According to HSE06, Pb substituting for Al (site 6 of 6) in Al6P3As2Sb [Pm] (1 in 12) (remark: doubtful: a missing or small moment may come from starting with too little spin, or none) has a theoretical widest band gap in the vicinity of the Fermi level of 0.341 eV, a theoretical highest occupied to lowest unoccupied eigenvalue gap of 0.000 eV, a net μ_spin per cell of 0.000 μB and a maximum spin magnetic moment on a single atom of 0.000 μB.

At the HSE06 level, neutral V(Th) in K2ThAu2Te4 [#12] (36-atom supercell) shows a theoretical widest band gap in the vicinity of the Fermi level of 0.826 eV and a theoretical highest occupied to lowest unoccupied eigenvalue gap of 0.000 eV.

At the r2SCAN+D3(BJ) level, Zr2Sn3S10 [P-3m1] shows a theoretical widest band gap in the vicinity of the Fermi level of 1.305 eV and a theoretical highest occupied to lowest unoccupied eigenvalue gap of 1.305 eV.

According to LDA, Pb(Li) in LiCuAl2Se4 [#82] (on 1 of 8 sublattice sites) has a theoretical widest band gap in the vicinity of the Fermi level of 1.394 eV and a theoretical highest occupied to lowest unoccupied eigenvalue gap of 0.000 eV.

At the HSE06 level, CsLiCu2Br4 [#23] shows a theoretical widest band gap in the vicinity of the Fermi level of 3.719 eV and a theoretical highest occupied to lowest unoccupied eigenvalue gap of 3.719 eV.

At the DD-r2SCANH level, SrGa2B2O7 [R32] shows a theoretical widest band gap in the vicinity of the Fermi level of 8.097 eV and a theoretical highest occupied to lowest unoccupied eigenvalue gap of 8.097 eV.

At the r2SCAN level, HgZn3S4 [#6] shows a theoretical widest band gap in the vicinity of the Fermi level of 1.559 eV and a theoretical highest occupied to lowest unoccupied eigenvalue gap of 1.559 eV.

According to r2SCAN0, Ni2GeO4 [Fd-3m] has a theoretical widest band gap in the vicinity of the Fermi level of 5.199 eV, a theoretical highest occupied to lowest unoccupied eigenvalue gap of 5.199 eV and a maximum spin magnetic moment on a single atom of 1.773 μB. In the lab, it shows an ordered moment of 2.2 μB (spinel, for Ni, neutron diffraction).

At the HSE06 level, Sc2MoO6 [P42/mnm] shows a theoretical widest band gap in the vicinity of the Fermi level of 3.075 eV and a theoretical highest occupied to lowest unoccupied eigenvalue gap of 3.075 eV.

According to HSE06, Br(O) (site 4 of 8) in silica (SiO2) [#12] (on 1 of 24 sublattice sites) has a theoretical widest band gap in the vicinity of the Fermi level of 2.332 eV, a theoretical highest occupied to lowest unoccupied eigenvalue gap of 2.165 eV, a net μ_spin per cell of 1 μB and a maximum spin magnetic moment on a single atom of 0.273 μB. When undoped SiO2 (phase not stated) is measured, the band gap is 9.0 eV (indirect).

At the HSE06+D3(BJ) level, Ca(Ga) (site 1 of 2) in 3R-gallium selenide (on 1 of 14 sublattice sites) shows a theoretical widest band gap in the vicinity of the Fermi level of 1.184 eV and a theoretical highest occupied to lowest unoccupied eigenvalue gap of 0.000 eV. Experiment gives undoped GaSe (R3m) a band gap of 2.0 eV.

At the AM05 level, a neutral Se vacancy in Cd6SSe2Te3 [P-4m2] (24-atom cell) shows a theoretical widest band gap in the vicinity of the Fermi level of 0.737 eV and a theoretical highest occupied to lowest unoccupied eigenvalue gap of 0.737 eV.

At the mBJ level, neutral V(Ba) in BaAlSnH [#156] (36-atom supercell) shows a theoretical widest band gap in the vicinity of the Fermi level of 0.954 eV and a theoretical highest occupied to lowest unoccupied eigenvalue gap of 0.000 eV.

At the GW (G0W0@r2SCAN) level, titanite-type CaGe2O5 [#15] shows a theoretical widest band gap in the vicinity of the Fermi level of 5.246 eV and a theoretical highest occupied to lowest unoccupied eigenvalue gap of 5.246 eV.

At the HSE06 level, Na substituting for K in KHO [P21/c] (1 in 24) (remark: doubtful: the cells may differ in a second way, such as a distortion that only some of them made, so their differences needn't come from the stated change) shows a theoretical widest band gap in the vicinity of the Fermi level of 5.388 eV and a theoretical highest occupied to lowest unoccupied eigenvalue gap of 5.388 eV.

According to GW (G0W0@r2SCAN), AgNCO [#11] has a theoretical widest band gap in the vicinity of the Fermi level of 5.041 eV and a theoretical highest occupied to lowest unoccupied eigenvalue gap of 5.041 eV.